At the DFT-HSE06 level, rhombohedral RhCu3Al3 in R3m shows a density of states within about 0.2 eV of the Fermi energy of 0.317 states/eV per atom. According to DFT-r2SCAN, Al4NAs3 in Amm2 (at 4 GPa) has an average volume per atom of 18.4 A^3/atom. At the evGW0@r2SCAN level, beta-cristobalite-type GeO2 in I-42d shows a calculated E_gap of 7.11 eV. When GeO2 (rutile, P42/mnm) is measured, the band gap is 4.68 eV (10 K, optical absorption). At the DD-r2SCANH level, anti-Ruddlesden–Popper Ca4As2O in I4/mmm (under biaxial strain of +1.5% in the (100) plane) shows a calculated E_gap of 2.21 eV. At the DFT-r2SCAN level, monoclinic Cu6Sn5 in C2/c shows an E_form of 0.02 eV/atom. When it is measured, the formation enthalpy is -77.4 kJ/mol, or -0.07293 eV/atom (η', 298 K). At the OFR2 level, KTlCdSnS4 in I222 (remark: doubtful) shows a CBM effective mass of 0.63 m0. According to mBEEF, tetragonal K3NiO2 in P42/mnm has a net magnetization of 0.17 μB/atom. At the DFT-PBEsol level, Ni2In-type SrF2 (under 6 GPa pressure) shows a median photon energy hν for optical transitions of 13.55 eV. At the DFT-PBEsol level, orthorhombic IrPTe in Pmn21 shows a Debye temperature (elastic) of 371.0 K. At the DFT-r2SCAN level, rhombohedral Li4RhAg3 in R-3m shows a density of states within about 0.2 eV of the Fermi energy of 0.268 states/eV per atom, a G_Hill of 15.95 GPa, an aggregate Young's modulus Y (VRH) of 43.94 GPa, an elastic stiffness coefficient c11 of 103.8 GPa, an elastic stiffness coefficient c12 of 46.37 GPa and an elastic stiffness coefficient c13 of 30.97 GPa. At the DFT-HSE06 level, trigonal MnNiSe2O8 in P-3m1 (remark: not the ground state) shows an average volume per atom of 12.9 A^3/atom. At the DFT-r2SCAN level, monoclinic Co2Fe5Ni5 in C2/m shows a density of states within about 0.4 eV of the Fermi energy of 0.648 states/eV per atom, a spin polarisation near the Fermi level of -58.70 % and a maximum spin magnetic moment on a single atom of 3.038 μ_B.